Computed values

tetragonal NaCuCdGeS4 in I-4 by HSE06+D3 -> formation energy -0.68 eV per atom
trigonal Ni2CuAl in P-3m1 by DFT (r2SCAN) -> formation energy -0.35 eV per atom [observed: Ni2CuAl (alloy, Pm-3m): formation enthalpy -155.6 kJ/mol, or -0.4032 eV/atom (high-temperature direct reaction calorimetry)]
cubic CrTi3N4 in Pm-3m by DFT (r2SCAN) -> formation energy -1.65 eV per atom
monoclinic TiTa2S9 in P21/m by r2SCAN+rVV10 -> formation energy -1.01 eV per atom